Within PBE+D3(BJ), Mo<sub>3</sub>S<sub>4</sub>Se<sub>2</sub> (Cm) is found to have a bulk modulus K of 60 GPa.
Within GGA-PBEsol, LaYV2O8 (I-4m2) is found to have a ρ<sub>calc</sub> of 4.517 g/cm³, a nearest-neighbor distance averaged over all atoms of 1.822 Å, a unit-cell parameter a of 7.273 Å, a c lattice constant of 6.362 Å, an average bond length from Y to its 8 closest atoms of 2.384 Å and an average bond length from La to its 8 closest atoms of 2.459 Å.
In experiments on SiO2 (P41212), the volume is 14.36 Å³/atom (301 K, diffraction). Within non-SCC DFTB (tight binding), low cristobalite (silica) is found to have a mean atomic volume of 14 Å^3/atom.
Within PET-OMat-S (machine-learned potential), ε-Cu<sub>3</sub>Sn(100) (Pmmn) (4.2 Å film) is found to have a specific surface energy of 1.0 J/m2.
SrMgHfTiO<sub>6</sub> (Pmmm) was studied in RPBE, where its mean atomic volume equals 13 Å^3/atom.
A substitutional zinc impurity at the indium site (next to 3 As and 1 Sb) in CuPt-ordered InAs<sub>0.5</sub>Sb<sub>0.5</sub> (1 in 14) was studied in SevenNet-0 (machine-learned potential), where its substitution energy equals 0.0 eV.
W<sub>2</sub>Re<sub>2</sub>S<sub>7</sub>Se (Pm) was studied in PBE+D3(BJ), where its density of states N(E) averaged over approximately E<sub>F</sub> ± 0.4 eV equals 0.390 states/eV per atom.
Within r²SCAN, a slab cut parallel to the (10-10) plane of CdO (cadmium oxide) (about 12 Å thick, with Ni for the outermost Cd) is found to have an EA of 5.3 eV.
Within PET-MAD-S 1.6+D3(BJ) (machine-learned potential), the (001) surface of KF (Fm-3m) (10.8 Å film) is found to have a specific surface energy of 0.3 J/m2.
VTaC<sub>2</sub> (P4/mmm) was studied in SevenNet-0 (machine-learned potential), where its lowest ω<sub>opt</sub>(Γ) (< 0 if imaginary) equals 125.8 cm^-1.
Within HSE06@PBE, ordered Ge<sub>0.25</sub>Si<sub>0.75</sub>(11-20) (R3m) (7.8 Å film, hydrogen-capped) is found to have an E<sub>vac</sub> − E<sub>VBM</sub> of 5.1 eV.
Within MACE-MPA-0 (machine-learned potential), a substitutional phosphorus impurity at the sulfur site (next to 3 Mo) in TaMoS<sub>4</sub> (P-6m2) (1 in 16) (remark: doubtful: it includes the strain energy of another functional's geometry) is found to have a substitution energy of 1.3 eV.
A sheet of WSTe (R3m) (2 layers) was studied in GGA-PBE (remark: doubtful), where its E<sub>vac</sub> − E<sub>VBM</sub> equals 3.2 eV.
In experiments on BaZrO3 (Pm-3m), a = 4.19 Å. Within GGA-PBE, cubic barium zirconate is found to have a unit-cell parameter a of 4.228 Å.
Experimentally, bulk GeSe (Pnma) has a band gap of 1.08 eV (powder, optical reflectance). The (11-20) surface of rhombohedral GeSe (R3m) (9.8 Å film) was studied in HSE06@PBE, where its calculated E<sub>gap</sub> equals 0.9 eV.
Within r²SCAN+D4, a sheet of tetradymite-type Sb2SeTe2 (R-3m) (1 layer) is found to have a formation enthalpy of -0.2 eV atom⁻¹.